When the (100) surface of Li2SrGeS4 [I-42m] (9.8 Å film) is calculated with GGA-PBEsol, the calculated E_g^dir is 2.383 eV. As measured, bulk Li2SrGeS4 (I-42m) has an optical gap of 3.75 eV (at an unstated temperature, from the absorption edge). When a (111) slab of Mg3Ga [Pm-3m] (d_slab = 12.4 Å) is calculated with HISS (remark: doubtful: it includes the strain energy of another functional's geometry), the E_surf is 0.57 J m⁻².